DFT results

formula	space group	system	theory	remark	theoretical band gap [eV]	experimental value
cubic Li3K5O4	P-43m	-	hybrid DFT (HSE06)	-	3.4	-
Na2CdSnBr6	R3	-	hybrid DFT (HSE06)	-	3.0	-
tetragonal Al2GaAs2Sb	I-4m2	at 3 GPa	hybrid DFT (HSE06)	-	1.7	-
Mg2CdZnO4	P-4m2	+1% uniaxial strain along [001], other dimensions held	hybrid DFT (HSE06)	-	2.9	-
tetragonal Rb2SeCl4IBr	I4mm	+1.5% shear strain between [100] and [001]	DFT (r2SCAN)	-	1.9	-
cubic digold sulfide	Pn-3m	at 4 GPa	QSGW	-	3.8	-
Na2CdSnS4	I-4	-	DD-r2SCANH	-	3.9	-
rhombohedral CdBe3S3Se	R3m	on the lattice of Be3ZnS3Se	BEEF-vdW	-	1.1	-
PtIr2Si4	R-3m	at 3 GPa	DFT (r2SCAN)	-	0.0	-
rhombohedral Zn3MgO4	R-3m	at 8 GPa	DFT-LDA	-	1.8	Mg0.25Zn0.75O (alloy, wurtzite, P63mc): band gap = 3.8 eV (film, 300 K, optical absorption)
PbCd3S2Te2	P3m1	on the lattice of HgCd3S2Te2	DFT (r2SCAN)	-	0.9	-
rhombohedral Zn3CdO4	R3m	on the lattice of MgZn3O4	hybrid DFT (HSE06)	-	1.7	Zn3CdO4 (alloy, P63mc): band gap = 2.46 eV (film, near-band-edge luminescence)
orthorhombic MoV2O8	Cmm2	-1% uniaxial strain along [001]	hybrid DFT (HSE06)	doubtful: it relaxed to a cell whose proportions differ from the given one's by over 8%	2.7	-
orthorhombic AlMn2	Fmmm	-	DFT (r2SCAN)	-	0.0	-
orthorhombic AlTlBa2O5	Imma	-	hybrid DFT (HSE06)	-	0.5	-
half-Heusler PtTiGe	-	-0.8% biaxial strain in the (001) plane	hybrid DFT (HSE06)	-	1.6	-